trigonal tellurium (No. 152), under biaxial strain of +1% in the (0001) plane; PET-MAD-S 1.6+D3(BJ) (machine-learned potential) (remark: without LO-TO splitting); top zone-centre optical mode: 137 cm^-1 [measured: unstrained Te (P3221): highest zone-centre phonon 141 cm⁻¹ (Raman at room temperature)]
Sc2GaAlO6 (No. 187); SevenNet-0 (machine-learned potential); incompressibility: 182 GPa
CoNi3Si8 (No. 139); rev-vdW-DF2 (remark: doubtful); DOS within ~0.4 eV of EF: 0.168 states/eV per atom
MgPb (No. 51), under biaxial strain of -1.5% in the (001) plane; MACE-MPA-0 (machine-learned potential); wavenumber of the lowest-lying optical phonon at the Brillouin zone centre (negative if imaginary): 10.96 cm^-1
Cd2ZnS2Se (No. 119), (001) in-plane biaxial strain of +1%, no out-of-plane cell relaxation; PBEsol; ⟨dNN⟩: 2.473 Å; shortest bond length from Zn to its first coordination sphere: 2.379 Å; maximum distance from Zn to its first-shell neighbors: 2.379 Å
TiWCo4 (No. 216), -3% [110] uniaxial strain, lateral dimensions fixed; PBE; DOS within ~0.2 eV of EF: 1.570 states/eV per atom; near-EF spin polarization: -14.82 %; largest on-site spin moment: 0.417 μB; applied uniaxial stress (σ > 0 for tension): -13.82 GPa
ZrPtAs2Br2 (No. 6), same cell size and shape as ZrPtP2Br2; LDA (remark: doubtful); DOS within ~0.2 eV of EF: 0.385 states/eV per atom
Si2GeSn (Pm), +3% biaxial strain in the (010) plane; PET-MAD-S 1.6 (machine-learned potential) (remark: without LO-TO splitting); top zone-centre optical mode: 426 cm^-1